{"formula": "alpha-V2O5", "sg": "Pmmn", "xc": "HSEsol", "calculated Eg^dir [eV]": 3.92, "mass density [g/cm3]": 3.41, "energy relative to competing phases [meV/atom]": -32, "experiment": "smallest direct gap = 2.3 eV (powder, diffuse reflectance), density = 3.35 g/cm³ (orthorhombic, theoretical density)"}
{"formula": "Bi2GeTe4", "sg": "R-3m", "xc": "HSE06", "calculated VBM–CBM gap [eV]": 0.89, "experiment": "band gap = 0.2 eV (0 K)"}
{"formula": "alpha-quartz-type BeF2", "xc": "r2SCAN+U", "relative weight of four-phonon processes in the scattering of heat-conducting phonons at room temperature (r2SCAN+U Boltzmann transport) [%]": 30.0}
{"formula": "monoclinic BiSe2", "sg": "C2/m", "case": "start: r²SCAN, carriers: electrons", "xc": "G0W0 from r2SCAN, with spin-orbit coupling where it matters, at 300 K", "conduction-band density of states mass from G₀W₀ [m_e]": 0.25}
{"formula": "orthorhombic CoFe14Si", "sg": "Cmmm", "xc": "r2SCAN", "magnetization M [μ_B/atom]": 2.38}
{"formula": "rhombohedral FeGaO3", "sg": "R-3", "xc": "r2SCAN+U", "mass density [g/cm3]": 5.78, "experiment": "FeGaO3 (Pna21): density = 5330 kg/m³"}
{"formula": "hexagonal IrZn", "sg": "P-6m2", "xc": "r2SCAN", "bulk modulus K [GPa]": 234}
{"formula": "tetragonal La2SrTe4", "sg": "I-42d", "xc": "r2SCAN", "magnetization M [μ_B/atom]": 0.00}